Ta$_2$GaC MAX phase (ε_[1$\bar{1}$00] = +2.25%, uniaxial) was studied in r2SCAN+rVV10, where its theoretical energy band gap equals 0.00 eV. Within HSE06, Hf$_3$Zr$_3$GaBi$_2$ (P$\bar{6}$2m) is found to have a theoretical energy band gap of 0.00 eV. Within HSE06, YVNO (P4/mmm) is found to have a theoretical energy band gap of 1.92 eV. NaLaTi2O6 (P4/mmm) (on the lattice of NaLaZr2O6) was studied in WC, where its theoretical energy band gap equals 1.55 eV. Nb$_3$V$_2$W$_3$ (Immm) was studied in r2SCAN, where its theoretical energy band gap equals 0.00 eV. Al$_3$BN$_4$ (Imm2) was studied in PBEsol, where its theoretical energy band gap equals 2.84 eV. Sr$_2$Ti$_2$Sb$_2$OF$_2$ (I4/mmm) (biaxial ε$_∥$ = +2%, (001) plane) was studied in BLYP, where its theoretical energy band gap equals 0.00 eV. Within HSE06, Fe$_9$Al$_2$Ga (C2/c) is found to have a theoretical energy band gap of 0.00 eV. C$_8$H$_{26}$Al$_2$N$_4$ (P$\bar{1}$) (at 1.5 GPa) was studied in r2SCAN+D4, where its theoretical energy band gap equals 4.11 eV. Within HSE06, Nb11Mo (Cmmm) is found to have a theoretical energy band gap of 0.00 eV. Within PBEsol, Cs$_2$LiCrH$_6$ (P$\bar{3}$m1) (collinear AFM, moments changing sign from one (0001) plane to the next) is found to have a theoretical energy band gap of 2.18 eV. Within PBEsol, B2 AgLi is found to have a theoretical energy band gap of 0.00 eV. WSSe (R3m) was studied in rev-vdW-DF2, where its theoretical energy band gap equals 0.91 eV. As measured, WSSe (R3m) has an optical gap of 1.84 eV (film, 1 layer, photoluminescence band centre). Li$_3$GdSb$_2$ (P$\bar{3}$m1) was studied in HSE06, where its theoretical energy band gap equals 0.00 eV. CaMn2Sb2 (P-3m1) (+1% biaxial strain in the (0001) plane) was studied in LDA (VWN) (remark: not the ground state), where its theoretical energy band gap equals 0.00 eV. Within HSE06, Ag2ZnGa2S5 (Cm) (on the lattice of Ag2ZnIn2S5) is found to have a theoretical energy band gap of 1.36 eV.